Sm2ZrS5 (space group Pnma) by DFT-HSE06 (remark: 4f levels left out) → calculated Eg^dir 1.86 eV, calculated energy gap including spin-orbit interaction 1.84 eV
PdCrSbO6 (space group P42nm) by DFT-HSE06 → calculated Eg^dir 2.12 eV
Ag2HgSnSe4 (space group I-4) by DFT-HSE06 → calculated Eg^dir 0.54 eV, calculated energy gap including spin-orbit interaction 0.45 eV
Bi2Te2O5(TeO3)2 (space group P21/c) by DFT-HSE06 → calculated Eg^dir 4.20 eV, theoretical density 6.76 g/cc, E_compound − E_competing phases -4 meV atom⁻¹; vs measured: Bi2Te2O5(TeO3)2 (chekhovichite, P21): density 7.005 g/cm³ (from X-ray cell)
BaNd2CoO5 (space group Immm) by DFT-HSE06 (remark: 4f levels left out) → calculated Eg^dir 3.03 eV
Ra2IrO5 (space group Pnma) by DFT-HSE06 → calculated Eg^dir 1.99 eV
PbNi(BO3)2 (space group R-3) by DFT-HSE06 → calculated Eg^dir 3.47 eV, theoretical density 6.39 g/cc, E_compound − E_competing phases 9 meV atom⁻¹
Zn4Se3S (space group P-43m) by DFT-HSE06 → calculated Eg^dir 2.50 eV, calculated energy gap including spin-orbit interaction 2.38 eV, theoretical density 4.93 g/cc, E_compound − E_competing phases 8 meV atom⁻¹
SiSe (space group Cmc21) by DFT-HSE06 → calculated Eg^dir 0.98 eV
LiPr2(CN2)2F3 (space group C2/c) by DFT-HSE06 (remark: 4f levels left out) → calculated Eg^dir 5.09 eV, calculated energy gap including spin-orbit interaction 4.94 eV
ordered Sr0.8Ca0.2O (space group I4/m) by DFT-HSE06 → calculated Eg^dir 4.97 eV
TaON (space group I41md) by DFT-HSE06 → calculated Eg^dir 3.06 eV, calculated energy gap including spin-orbit interaction 2.63 eV; vs measured: TaON (C2/m): smallest direct gap 2.59 eV (powder, optical); TaON (P21/c): band gap 2.5 eV (approximate value)
Pr2Sn2O7 pyrochlore by DFT-HSE06 (remark: 4f levels left out) → calculated Eg^dir 4.46 eV
ScInS3 (space group P21/m) by DFT-HSE06 → calculated Eg^dir 2.78 eV
Ag2S3 (space group Fdd2) by DFT-HSE06 → calculated Eg^dir 1.76 eV
Sr3Lu4O9 (space group R3) by DFT-HSE06 → calculated Eg^dir 4.97 eV
MgTiN2 (space group R-3m) by DFT-HSE06 → calculated Eg^dir 2.55 eV
CdAlPSe (space group R3m) by DFT-HSE06 → calculated Eg^dir 2.35 eV
Mg2Ge3O8 (space group P63mc) by DFT-HSE06 → calculated Eg^dir 4.90 eV, calculated energy gap including spin-orbit interaction 4.86 eV
Mg2SnSi(SO4)6 (space group R3) by r²SCANh → calculated Eg^dir 5.11 eV, calculated energy gap including spin-orbit interaction 5.10 eV, theoretical density 3.07 g/cc, E_compound − E_competing phases 0 meV atom⁻¹
carlfriesite (CaTe3O8) by DFT-HSE06 → calculated Eg^dir 3.77 eV, calculated energy gap including spin-orbit interaction 3.65 eV
AsTeS2 (space group P1) by DFT-r2SCAN → calculated Eg^dir 2.06 eV
BaIn2Te2S2 (space group Cccm) by DFT-HSE06 → calculated Eg^dir 2.73 eV, calculated energy gap including spin-orbit interaction 2.39 eV
CoAs2 (space group P21/c) by DFT-HSE06 → calculated Eg^dir 0.39 eV; vs measured: band gap 0.35 eV (thermal gap, approximate)